Simulation summary

At the PET-MAD-S 1.6+D3(BJ) (machine-learned potential) level, InHSe [P-1] shows a formation energy of -0.41 eV atom⁻¹.
At the HISS level, In3AlNSb3 [Amm2, No. 38] (under +4.5% shear between [010] and [001]) shows a near-Fermi-level density of states (DOS, window half-width ≈ 0.2 eV) of 0.120 states/eV per atom, a strain energy of 6.273 meV/atom and a shear stress σs of 1.571 GPa.
According to hybrid DFT (HSE06), YPb2SbO6 [C2/m] (+4.5% shear strain between [001] and [010]) (remark: without LO-TO splitting) has a highest-frequency Γ mode without LO–TO splitting of 756 cm-1.
According to M11-L, Cd5S3Te2 [I-4m2, No. 119] (remark: doubtful) has a harmonic mean of the directional hole effective masses of 0.426 m_0.
At the DFT (r2SCAN) level, Pd2AgAl [P4/mmm] shows a 300 K lattice-scattering resistivity in the basal plane of 5.181 micro-ohm cm, a c-axis electron-phonon resistivity at 300 K of 3.655 micro-ohm cm, an electron-phonon coupling constant λ of 0.185 and an electronic mean free path at T = 300 K of 26.11 nm.
According to LDA (VWN), Ta3MoGa2C2 [P3m1] has a near-Fermi-level density of states (DOS, window half-width ≈ 0.2 eV) of 0.442 states/eV per atom.
At the MACE-MPA-0 (machine-learned potential) level, Ti3PtN (titanium platinum nitride) [Pmmm, No. 47] shows an atomic volume of 13.8 Å³/atom.
According to DFT (PBEsol), LaIr2Al2 intermetallic [I4/mmm, No. 139] has a C33 of 183.0 GPa, a C44 of 49.37 GPa, an orientationally averaged unscreened plasma frequency of 4.494 eV, a ħω_p,ab of 3.606 eV, a free-carrier plasma energy in the c direction of 5.882 eV and a ρ0λ averaged over transport directions of 14.19 10⁻¹⁶ Ω m².
At the PET-OMat-S (machine-learned potential) level, YRu2P2 (yttrium ruthenium phosphide) [I4/mmm, No. 139] shows a lowest q = 0 optical phonon frequency ν_opt (minus sign if imaginary) of 113.7 cm-1.
At the DFT (r2SCAN) level, MgCu2GeSe4 [I-42m] (+3% uniaxial strain along [001], other dimensions held) shows an average distance from each atom to its closest neighbor of 2.450 angstrom, a d_min(Cu–first shell) of 2.434 angstrom and a d_max from Cu to its first coordination shell of 2.434 angstrom.
According to r2SCAN+SOC, YNbN2 (yttrium niobium nitride) [P63/mmc, No. 194] has an atomic volume of 12.2 Å³/atom.
According to MVS, tetragonal silver gallium disulfide has a computed VBM–CBM gap of 2.15 eV. In the lab, it shows a band gap of 2.7 eV (300 K, thermal gap).
At the DFT (PBEsol) level, MgCd2Zn2S5 (magnesium cadmium zinc sulfide) [Imm2, No. 44] (under biaxial strain of -0.5% in the (001) plane) shows an atomic volume of 21.9 Å³/atom.
At the DFT (r2SCAN) level, Na3H2At [I4/mmm, No. 139] shows a static k value of 10.2.
At the hybrid DFT (HSE06) level, LiGaO2 [I-42d] shows an atomic volume of 10.8 Å³/atom. Experimentally, LiGaO2 (Pna21) has a volume of 10.75 Å³/atom (diffraction).
At the DFT (PBEsol) level, Cd2Zn4TeSSe4 [P1] shows a mean Te–neighbor distance (4 nearest neighbors) of 2.639 angstrom.